Computed values

At the DFT (PBEsol) level, ZrCu (P-6m2, hexagonal) shows a volume of 17 Å³ per atom.
According to PBEsol0, LaBiGa2O6 (P-3m1, trigonal) has a computed smallest direct gap of 4.540 eV.
According to DFT (PBEsol), CuIn2Sn2 (C2/c, monoclinic) (-4.5% [010] uniaxial strain) has a longest distance from Sn to its first shell of neighbours of 3.398 Å.
According to DFT (PBE), W3Ag (P2/m) (+1% biaxial strain in the (010) plane) has a volume of 17 Å³ per atom.
According to DFT (PBE), Y3ScRh4 (Im-3m, cubic) has a formation energy of -0.8 eV per atom.
At the WC level, PtAg (P-6m2, hexagonal) (+0.75% [0001] uniaxial strain) shows a computed band gap of 0.0 eV.
At the r2SCAN+rVV10 level, Al3B4N7 (Cm, monoclinic) (pressurized to 2 GPa) shows a longest distance from N to its first shell of neighbours of 1.574 Å and a change in volume of -4.943 %.
At the rev-vdW-DF2 level, WMoO6 (Imma, orthorhombic) (pressurized to 3 GPa) (remark: doubtful: the gap is so narrow that the bands may be crossed or inverted) shows a computed smallest direct gap of 0.081 eV.
At the DFT (PBE) level, Ag shows a mean Fermi velocity of 13.91 10⁵ m/s, a shear modulus (Hill average) of 27.66 GPa, a Young's modulus (Hill average) of 75.41 GPa, an elastic constant C11 of 111.6 GPa, an elastic constant C12 of 81.83 GPa and an elastic constant C44 of 41.83 GPa. Experimentally, it has a shear modulus of 28 GPa (fcc), a Young's modulus of 76 GPa (fcc, 293 K), a C11 of 123 GPa, a C12 of 90.7 GPa (single crystal) and a C44 of 46 GPa (single crystal, 300 K).
According to DFT (PBEsol), Li3Ge (Fm-3m, cubic) (remark: doubtful) has a density of states within about 0.2 eV of the Fermi level of 0.327 states/eV per atom.
At the DFT (PBE) level, Al3AsSb2 (P3m1, trigonal) (-3% (11-20) biaxial strain) shows a computed band gap of 0.2 eV.
At the GFN1-xTB (tight binding) level, a freestanding sheet of PtSe2 shows a computed band gap of 1.0 eV.
According to HSE06@PBE, Al2AsSb (R3m, rhombohedral) (pressurized to 2 GPa) has a computed smallest direct gap of 1.219 eV.
At the DFT (PBE) level, V3Fe3Sn2 (P-6m2) shows a magnetic moment of 0.7 μB per atom.
According to DFT (PBE), Ga3LuO6 (Cm, monoclinic) has an electron effective mass of 0.25 electron masses.
According to CHGNet 0.3.0 (machine-learned potential), AgCo7O8 (R-3m, rhombohedral) (-1.5% [0001] uniaxial strain) (remark: doubtful: it relaxed to a cell whose proportions differ from the given one's by over 8%) has an energy relative to the unstrained cell of 0.446 meV/atom and a uniaxial stress, positive in tension of -0.985 GPa.
According to PBE+D3(BJ), perovskite CsCdF3 (remark: doubtful: it includes the strain energy of another functional's geometry) has a formation energy of -2.5 eV per atom.
According to SevenNet-l3i5 (machine-learned potential), α2-Ti3Ga has a volume of 16 Å³ per atom. When it is measured, the volume is 16.54 Å³/atom (diffraction).
At the LAK level, MgSiPAs (R3m) (+3% biaxial strain in the (0001) plane) shows a volume of 24 Å³ per atom.
At the PET-OMAD-S (machine-learned potential) level, Ta2Si (I4/mcm, tetragonal) (+1.5% (001) biaxial strain) shows a volume of 16 Å³ per atom.
At the PET-OMat-S (machine-learned potential) level, CoNi4Si10 (I4/mmm, tetragonal) shows a bulk modulus of 144 GPa.
According to DFT (PBE), Ga5P2As3 (I-4m2, tetragonal) (-1.6% (001) biaxial strain) has a computed band gap of 0.6 eV. In experiments on unstrained GaAs0.6P0.4 (alloy, F-43m), the band gap is 1.91 eV (300 K).
According to rigid-ion Morse (force field), BaSrZr2O6 (Pmm2, orthorhombic) (-1.5% [001] uniaxial strain) (remark: doubtful) has an energy relative to the unstrained cell of 3.958 meV/atom and a uniaxial stress, positive in tension of -5.947 GPa.
At the PET-OMat-S (machine-learned potential) level, MnFeCoGa (F-43m, cubic) shows a formation energy of -0.1 eV per atom.
At the LDA+SOC level, Au shows a density of states within about 0.2 eV of the Fermi level of 0.300 states/eV per atom and a mean Fermi velocity of 12.84 10⁵ m/s.
According to LAK, CdZnSSe (P3m1, trigonal) has a computed band gap of 1.3 eV. Experiment gives Cd0.5Zn0.5S0.5Se0.5 (wurtzite, P63mc) a band gap of 2.43 eV (film, 300 K, optical transmission).
At the DFT (PBEsol) level, MnFeTe2 (P-3m1, trigonal) shows a formation energy of 0.0 eV per atom.
According to PET-MAD-S 1.6 (machine-learned potential), In2TeSe (P4/mmm, tetragonal) has a lowest optical phonon at the zone centre (negative if imaginary) of -70.38 cm⁻¹.
At the GFN1-xTB (tight binding) level, WMo2ReS8 (Pmm2, orthorhombic) (-1.5% [001] uniaxial strain) (remark: doubtful: it relaxed to a cell whose proportions differ from the given one's by over 8%) shows a density of states within about 0.4 eV of the Fermi level of 0.209 states/eV per atom, an energy relative to the unstrained cell of 1.501 meV/atom and a uniaxial stress, positive in tension of -1.772 GPa.
At the DFT (PBEsol) level, PbAsO3 (Fm-3m) shows a computed smallest direct gap of 1.118 eV.
According to DFT-LDA, 2H-CuAlO2 (P63/mmc) has a volume of 10 Å³ per atom. As measured, CuAlO2 (P63/mmc) has a volume of 9.99 Å³/atom (diffraction).
At the DFT (PBE) level, TiNbO4 (Pca21, orthorhombic) (-3.6% (100) biaxial strain) shows a volume of 11 Å³ per atom.